DFT results

Formula & Space group & Case & Theory & Remark & Result & measured \\
\hline
Al$_{3}$BP$_{3}$Sb & Amm2 & selenium at the antimony position ($\mathrm{Se_{Sb}}$), 1/4 substitution & DFT (r2SCAN) & - & cell length a 3.844 Å; b-axis length 7.579 Å; unit-cell edge length c 10.89 Å; average nearest-neighbor distance at the 4-coordinate dopant site 2.480 Å; volumetric strain based on volume per atom -1.076 % & - \\
TaNbN & P$\bar{3}$m1 & tungsten at the niobium position ($\mathrm{W_{Nb}}$), 1/8 substitution & DFT (r2SCAN) & - & cell length a 3.093 Å; unit-cell edge length c 9.711 Å; average nearest-neighbor distance at the 3-coordinate dopant site 2.155 Å; volumetric strain based on volume per atom -0.782 % & - \\
IrRhCoAl3 & Pmm2 & - & DFT (PBEsol) & - & cell length a 2.946 Å; b-axis length 4.149 Å; unit-cell edge length c 12.43 Å & - \\
YSi$_{3}$ & I4/mmm & titanium at the yttrium position ($\mathrm{Ti_{Y}}$) (site 2 of 2), x_Ti = 25% & DFT (r2SCAN) & - & cell length a 7.175 Å; unit-cell edge length c 10.52 Å; average nearest-neighbor distance at the 12-coordinate dopant site 2.947 Å; volumetric strain based on volume per atom -4.186 % & - \\
epsilon-Fe & - & zinc substitutional ($\mathrm{Zn_{Fe}}$), 1/36 substitution & DFT (PBEsol) & doubtful & cell length a 2.436 Å; unit-cell edge length c 3.880 Å; average nearest-neighbor distance at the 12-coordinate dopant site 2.466 Å & - \\
zinc-blende BN & - & lead at the boron position ($\mathrm{Pb_{B}}$), 1/27 substitution & DFT (r2SCAN) & - & cell length a 3.693 Å; average nearest-neighbor distance at the 4-coordinate dopant site 1.996 Å; volumetric strain based on volume per atom 6.740 % & - \\
CdP$_{2}$ & Pna2$_{1}$ & scandium at the cadmium position ($\mathrm{Sc_{Cd}}$), 1/16 substitution & DFT (r2SCAN) & - & cell length a 9.954 Å; b-axis length 5.442 Å; unit-cell edge length c 5.195 Å; average nearest-neighbor distance at the 4-coordinate dopant site 2.605 Å; volumetric strain based on volume per atom 0.282 % & - \\
PNO & I2$_{1}$2$_{1}$2$_{1}$ & silicon at the phosphorus position ($\mathrm{Si_{P}}$), 1/12 substitution & hybrid DFT (HSE06) & - & cell length a 4.517 Å; b-axis length 4.825 Å; unit-cell edge length c 7.115 Å; average nearest-neighbor distance at the 4-coordinate dopant site 1.651 Å; volumetric strain based on volume per atom 2.028 % & - \\
Y$_{4}$Ir$_{3}$Cu & P4/mmm & - & DFT (r2SCAN) & - & cell length a 3.396 Å; unit-cell edge length c 14.02 Å; density 10.22 g/cm³; nearest-neighbor distance averaged over all atoms 2.954 Å; average distance between Cu and its 14 nearest neighbours 3.197 Å & - \\
H$_{2}$MnOCl$_{2}$ & Pnma & - & DFT (r2SCAN) & - & cell length a 9.012 Å; b-axis length 3.688 Å; unit-cell edge length c 11.51 Å & a = 9.034, b = 3.687, c = 11.536 Å (298 K, diffraction, on the paper's own axes) \\
orthorhombic SrSnO$_{3}$ & Pnma & sulfur at the oxygen position ($\mathrm{S_{O}}$) (5-fold site), x_S = 8.33% & DFT (PBEsol) & - & cell length a 5.883 Å; b-axis length 8.140 Å; unit-cell edge length c 5.865 Å; average nearest-neighbor distance at the 2-coordinate dopant site 2.394 Å; volumetric strain based on volume per atom 6.066 % & - \\
Hf$_{3}$CuZn$_{8}$ & Cm & - & DFT (r2SCAN) & - & cell length a 8.834 Å; b-axis length 5.100 Å; unit-cell edge length c 8.748 Å & - \\
C54 TiSi2 & Fddd & Re substituting for Si, 1 in 24 & DFT (r2SCAN) & - & cell length a 4.788 Å; b-axis length 8.214 Å; unit-cell edge length c 8.580 Å; average nearest-neighbor distance at the 10-coordinate dopant site 2.665 Å; volumetric strain based on volume per atom 0.729 % & - \\
Cd3ZnTe4 & I-42m & - & DFT (r2SCAN) & - & cell length a 6.451 Å; unit-cell edge length c 12.86 Å & - \\
YCuSi & P4/nmm & - & DFT (r2SCAN) & - & cell length a 4.086 Å; unit-cell edge length c 6.588 Å & - \\
Bi$_{3}$Te$_{2}$S & P$\bar{3}$m1 & - & r2SCAN+rVV10 & - & cell length a 4.324 Å; unit-cell edge length c 23.85 Å & a = 4.316, c = 23.43 Å (sulphotsumoite) \\
SrCu$_{2}$O$_{2}$ & I4$_{1}$/amd & rubidium at the strontium position ($\mathrm{Rb_{Sr}}$), 1/6 substitution & DFT (r2SCAN) & - & cell length a 5.527 Å; unit-cell edge length c 9.807 Å; average nearest-neighbor distance at the 6-coordinate dopant site 2.935 Å; volumetric strain based on volume per atom 2.628 % & - \\
AgAu$_{5}$Zn$_{3}$Ga$_{6}$ & P31m & intermediate pair & DFT (r2SCAN) & - & cell length a 6.989 Å; unit-cell edge length c 13.22 Å; closest separation of the Ag atom pair 4.035 Å & - \\
Ga2Te2BrI & Cm & - & r2SCAN+D3(BJ) & - & cell length a 15.43 Å; b-axis length 4.124 Å; unit-cell edge length c 7.201 Å & - \\
HfZrAu2 & P4mm & - & DFT (r2SCAN) & - & cell length a 3.518 Å; unit-cell edge length c 6.335 Å & - \\
EuMg$_{2}$H$_{6}$ & P4/mmm & - & DFT (PBEsol) & - & cell length a 3.670 Å; unit-cell edge length c 7.973 Å & - \\
Hf$_{2}$Cu$_{2}$Ga & P4/mbm & lithium at the gallium position ($\mathrm{Li_{Ga}}$), 1/6 substitution & DFT (r2SCAN) & - & cell length a 6.554 Å; unit-cell edge length c 3.829 Å; average nearest-neighbor distance at the 4-coordinate dopant site 2.560 Å; volumetric strain based on volume per atom 0.329 % & - \\
InCrO3 & R-3 & - & hybrid DFT (HSE06) & - & cell length a 5.223 Å; unit-cell edge length c 14.12 Å; density 6.417 g/cm³; nearest-neighbor distance averaged over all atoms 2.019 Å; separation of the closest pair of atoms 2.001 Å & - \\
K$_{2}$CdSbH & P2$_{1}$/m & - & hybrid DFT (HSE06) & - & cell length a 7.519 Å; b-axis length 4.822 Å; unit-cell edge length c 8.491 Å; density 3.545 g/cm³; nearest-neighbor distance averaged over all atoms 2.570 Å; β (conventional cell) 107.5 deg & - \\
TaIr$_{2}$Cu & P4/mmm & molybdenum at the tantalum position ($\mathrm{Mo_{Ta}}$), 1/8 substitution & DFT (r2SCAN) & - & cell length a 3.987 Å; unit-cell edge length c 3.600 Å; average nearest-neighbor distance at the 12-coordinate dopant site 2.714 Å; volumetric strain based on volume per atom -0.309 % & - \\
Sn3Ge2Si7 & P3m1 & Pb substituting for Sn (site 3 of 3), 1 in 9 & DFT (r2SCAN) & - & cell length a 4.080 Å; unit-cell edge length c 20.05 Å; average nearest-neighbor distance at the 4-coordinate dopant site 2.607 Å; volumetric strain based on volume per atom 0.444 % & - \\
In$_{5}$GaN$_{6}$ & R3 & - & DFT (r2SCAN) & - & cell length a 6.045 Å; unit-cell edge length c 16.90 Å & - \\
CrGaSe3 & P-1 & - & r2SCAN+rVV10 & - & cell length a 3.727 Å; b-axis length 6.292 Å; unit-cell edge length c 10.09 Å & - \\
YRhAuAg & Pmmm & mercury at the gold position ($\mathrm{Hg_{Au}}$), 1/8 substitution & DFT (r2SCAN) & - & cell length a 4.031 Å; b-axis length 4.112 Å; unit-cell edge length c 4.414 Å; average nearest-neighbor distance at the 12-coordinate dopant site 2.986 Å; volumetric strain based on volume per atom 0.798 % & - \\
BaPd$_{5}$Au$_{7}$ & Imm2 & - & DFT (r2SCAN) & - & cell length a 5.508 Å; b-axis length 9.345 Å; unit-cell edge length c 9.339 Å & - \\
GeTe$_{2}$ & I$\bar{4}$2d & - & DFT (PBEsol) & - & cell length a 5.831 Å; unit-cell edge length c 11.17 Å & - \\
PtTe & R-3m & Re substituting for Pt, 1 in 14 & r2SCAN+rVV10 & - & cell length a 3.973 Å; unit-cell edge length c 20.21 Å; average nearest-neighbor distance at the 6-coordinate dopant site 2.650 Å; volumetric strain based on volume per atom 0.401 % & - \\